Compound	Space group	System	experiment	Method	Computed VBM–CBM gap [eV]
wurtzite BN	-	-	BN (hexagonal, P63/mmc): band gap = 5.95 eV	PBE0	7.29
rutile SnO₂	-	at 1.5 gigapascals	SnO2 (P42/mnm) at ambient pressure: band gap = 3.5 eV (approximate)	PBE0@PBE	3.52
trigonal B₂NP	P3m1, No. 156	+0.75% biaxial strain parallel to (0001)	-	PBE0	2.01
antifluorite Na₂S	Fm-3m, No. 225	-1% biaxial strain parallel to (001)	-	HSE06@PBE	3.54
zincblende GaAs	-	at 1 gigapascals	GaAs (zincblende, F-43m) at ambient pressure: band gap = 1.4 eV	HSE06@PBE	1.38
Ga2PSb	R-3m	on the lattice of In2PSb	-	LDA	0.00
α-Ta2C	P-3m1	at 9 GPa	Ta2C (P-3m1) at ambient pressure: band gap = 0 eV (a metal, no gap)	r2SCAN	0.00
tetragonal Pt₂Si	-	at 5 gigapascals	-	r2SCAN	0.00
tetragonal ordered Sr₀.₅Ca₀.₅O	P4/mmm, No. 123	-	-	HSE06@PBE	5.21
TiSe2	Pbcn	-	TiSe2 (1T, normal state (1x1x1), P-3m1): band gap = 0.08 eV (300 K, ARPES)	HSE06	0.50
cubic potassium telluride K₂Te	Fm-3m, No. 225	-	-	GW (G0W0 from PBE)	3.62
cubic CdTe	-	-	band gap = 1.5 eV (sphalerite, at Γ)	PBE0	2.08
hexagonal La₂O₃	P-3m1, No. 164	-3.6% [0001] uniaxial strain, lateral dimensions fixed	unstrained La2O3 (P-3m1): band gap = 6.0 eV (indirect, approximate)	PBE0@PBE	6.34
rhombohedral NaN₃	-	at 5 gigapascals	-	PBE0@PBE	5.84
hexagonal nickel selenide NiSe	P6₃/mmc, No. 194	lattice parameters set to NiS values	-	TPSS	0.00
zincblende BeS	-	-	band gap = 5.5 eV	PBEsol	2.91
HfTi2C3	I4/mmm	-	-	PBE	0.00
zincblende GaP	F-43m, No. 216	-	band gap = 2.25 eV (zincblende, indirect)	PBEsol	1.46
In2ScN3	P-3m1	-	-	HSE06	2.35
rhombohedral AlBNAs	R3m, No. 160	+2.4% biaxial strain parallel to (10-10)	-	PBE0	1.49
hcp Hf	P63/mmc	at 2 GPa	Hf (P63/mmc) at ambient pressure: band gap = 0 eV (a metal, no gap)	PBE	0.00
wurtzite GaN	-	-1% biaxial strain parallel to (0001)	unstrained GaN (wurtzite, P63mc): band gap = 3.5 eV	PBEsol	1.93
cubic tantalum indium carbide Ta₃InC	Pm-3m, No. 221	-	-	r2SCAN	0.00
perovskite-type Rh₃LuB	-	-	-	vdW-DF	0.00